Calculated properties

[DFT-HSE06] scheelite-type cesium pertechnetate in I4₁/a, no. 88, (001) surface, 13.9 Å film: calculated smallest direct gap = 5.276 eV
[r2SCAN+D3(BJ)] CuInS₂ (copper indium sulfide) in Pna2₁, no. 33, (010) surface, 7.7 Å film: calculated smallest direct gap = 1.041 eV [experimental value: bulk CuInS2 (chalcopyrite, I-42d): band gap 1.55 eV (single crystal, optical absorption)]
[DFT-HSE06] Tl₂PtCl₄Br₂ in I4/mmm, no. 139, (101) surface, 22.8 Å film: calculated smallest direct gap = 2.720 eV
[N12] InCu3O2 in Cmce, (110) surface, 9.2 Å film: calculated smallest direct gap = 0.809 eV